{"formula": "ordered GaTe0.25S0.25Se0.5", "case": "ultrathin sheet", "xc": "PBE+D3(BJ)", "remark": "doubtful", "CBM depth below vacuum [eV]": 3.83}
{"formula": "AlN", "case": "biaxially strained by +2.4% in the (0001) plane", "xc": "PBEsol", "remark": "without LO-TO splitting", "highest Γ-point phonon frequency [1/cm]": 695, "lab value": "AlN (F-43m): highest zone-centre phonon 646 cm⁻¹ (film, infrared spectroscopic ellipsometry)"}
{"formula": "ZrGeO4", "sg": "I-4m2, No. 119", "xc": "PBEsol+D3(BJ)-ATM", "formation energy per atom [eV/atom]": -2.52}
{"formula": "Re2S3Se", "case": "sheet", "xc": "PBE", "mean density of states in a window of roughly ±0.2 eV centred on E_F [states/eV per atom]": 0.279}
{"formula": "Ga6NP3Sb2", "sg": "P3m1, No. 156", "xc": "r2SCAN", "V/N [Å³/atom]": 21.4}
{"formula": "Mg6SSe3Te2", "sg": "P3m1, No. 156", "xc": "PET-OMat-S+D3(BJ) (machine-learned potential)", "Hill shear modulus [GPa]": 12.10, "E_Hill [GPa]": 33.34, "C11 [GPa]": 65.66, "C12 [GPa]": 40.61, "C13 [GPa]": 33.14, "C33 [GPa]": 66.61}
{"formula": "Al6WTi", "sg": "Cmmm, No. 65", "xc": "PET-MAD-S 1.6 (machine-learned potential)", "lowest q = 0 optical phonon frequency ν_opt (minus sign if imaginary) [1/cm]": 141.2}
{"formula": "LaYRu4P4", "sg": "C2/m", "xc": "MS2", "remark": "doubtful: it includes the strain energy of another functional's geometry", "formation energy per atom [eV/atom]": -0.96}
{"formula": "Ni2Se3O8", "sg": "C2/c, No. 15", "xc": "PBE+U", "formation energy per atom [eV/atom]": -1.27}
{"formula": "AuGaNBr", "sg": "R3m", "xc": "PBEsol", "V/N [Å³/atom]": 17.3}
{"formula": "half-Heusler MnIrSb", "sg": "F-43m, No. 216", "case": "+2.4% strain applied along the [001] axis", "xc": "MACE-MPA-0 (machine-learned potential)", "E(ε) − E(0) [meV atom⁻¹]": 3.326, "σ_uniaxial (tensile > 0) [GPa]": 2.291}
{"formula": "Li2SbNbO6", "sg": "P4/m, No. 83", "xc": "r2SCAN", "conduction-band effective mass [m₀]": 0.38}
{"formula": "TiSi3C4", "sg": "P3m1, No. 156", "xc": "LDA", "lowest q = 0 optical phonon frequency ν_opt (minus sign if imaginary) [1/cm]": 122.1}
{"formula": "Sn3PbO8", "sg": "Cmmm, No. 65", "xc": "PBEsol", "V/N [Å³/atom]": 12.6}
{"formula": "Hg2SSe", "sg": "P3m1", "xc": "r2SCAN", "Hill shear modulus [GPa]": 13.81, "E_Hill [GPa]": 38.14, "C11 [GPa]": 72.56, "C12 [GPa]": 46.69, "C13 [GPa]": 38.91, "C33 [GPa]": 85.71}
{"formula": "MgCdZnO3", "sg": "P3m1", "case": "-0.75% uniaxial strain along [1-100]", "xc": "PBE0", "calculated E_g^dir [eV]": 3.213}
{"formula": "SnZrS2Se2", "case": "ultrathin sheet, -1% uniaxial strain along the shortest lattice vector", "xc": "PBEsol", "calculated band gap [eV]": 0.00}
{"formula": "ordered Ta0.5Nb0.5N", "sg": "Imm2, No. 44", "case": "Imm2-type order, 75% pairs of dissimilar atoms", "xc": "LAK", "mean density of states in a window of roughly ±0.4 eV centred on E_F [states/eV per atom]": 0.049}
{"formula": "ordered In0.6Ga0.2Al0.2P", "sg": "Imm2, No. 44", "case": "strained +5.4% in shear between [100] and [010]", "xc": "r2SCAN", "average distance from each atom to its closest neighbor [angstrom]": 2.451, "shortest P–neighbor distance in the first coordination shell [angstrom]": 2.394, "maximum distance from P to its first-shell neighbors [angstrom]": 2.542}
{"formula": "TiSiS4", "sg": "P2, No. 3", "xc": "PBE", "avg. NN distance at the S site (2 neighbors) [angstrom]": 2.200}
{"formula": "BC8 Si", "xc": "GFN1-xTB (tight binding)", "Hill shear modulus [GPa]": 41.61, "E_Hill [GPa]": 104.7, "ΔE relative to the 2H diamond structure [meV atom⁻¹]": 146.4, "isotropic Poisson ratio (VRH)": 0.258, "Vickers hardness predicted by an empirical model [GPa]": 6.283, "speed of sound (longitudinal, polycrystalline) [km s⁻¹]": 7.421, "lab value": "Si (Fd-3m): shear modulus 66.7 GPa (298 K, Voigt-Reuss-Hill average), longitudinal speed of sound 8.43 km/s (approximate); Si (cubic, Fd-3m): Knoop hardness 1150 kgf/mm² (298 K); Si (diamond, Fd-3m): Poisson's ratio 0.22 (single crystal); Si (phase not stated): Young's modulus 160 GPa (polycrystal, microscale structure)"}
{"formula": "ZnS2O5", "sg": "Pbcn, No. 60", "xc": "PBE", "calculated E_g^dir [eV]": 3.467}
{"formula": "ordered Zr0.5Hf0.5Si", "sg": "Pmmm, No. 47", "xc": "LDA", "lowest q = 0 optical phonon frequency ν_opt (minus sign if imaginary) [1/cm]": 93.73}
{"formula": "LuScO3", "sg": "P3m1, No. 156", "case": "+3.6% equibiaxial strain in (0001), other strain components zero", "xc": "PBE", "average distance from each atom to its closest neighbor [angstrom]": 2.191, "shortest Sc–neighbor distance in the first coordination shell [angstrom]": 2.090, "maximum distance from Sc to its first-shell neighbors [angstrom]": 2.120}
{"formula": "Ni5Pt", "sg": "P2/m, No. 10", "case": "+0.75% strain applied along the [010] axis", "xc": "PBE", "magnetic moment [μB per atom]": 0.59}
{"formula": "Pt3W", "sg": "I4/mmm, No. 139", "case": "biaxially strained by -0.75% in the (001) plane", "xc": "PET-OMat-S (machine-learned potential)", "V/N [Å³/atom]": 15.4}
{"formula": "MoNbTiSi6", "sg": "P2, No. 3", "case": "biaxially strained by +1.5% in the (001) plane", "xc": "r2SCAN", "maximum distance from Ti to its first-shell neighbors [angstrom]": 2.851, "strain component in the direction normal to (001) [%]": -0.588}
{"formula": "Co6TaGe6", "sg": "P6/mmm, No. 191", "case": "+1% strain applied along the [1-100] axis", "xc": "MACE-MPA-0 (machine-learned potential)", "V/N [Å³/atom]": 13.1}
{"formula": "hcp Cd", "case": "-4.5% equibiaxial strain in (10-10), other strain components zero", "xc": "revPBE+D3(BJ)", "mean density of states in a window of roughly ±0.2 eV centred on E_F [states/eV per atom]": 0.227}
{"formula": "alpha-SnO", "case": "biaxially strained by +2.4% in the (001) plane", "xc": "optB88-vdW", "remark": "doubtful: the pseudopotential, basis or grid may have caused an error; without LO-TO splitting", "highest Γ-point phonon frequency [1/cm]": 398}
{"formula": "ordered GaP0.25As0.5Sb0.25", "sg": "Pm, No. 6", "xc": "r2SCAN", "V/N [Å³/atom]": 23.6}
{"formula": "Co7Mo3Nb3", "sg": "R3m, No. 160", "case": "-1% strain applied along the [0001] axis", "xc": "LDA", "cell length a [angstrom]": 4.723, "c [angstrom]": 24.96, "mass per unit volume [g/cc]": 10.12, "average distance from each atom to its closest neighbor [angstrom]": 2.437, "shortest Mo–neighbor distance in the first coordination shell [angstrom]": 2.397, "maximum distance from Mo to its first-shell neighbors [angstrom]": 2.989}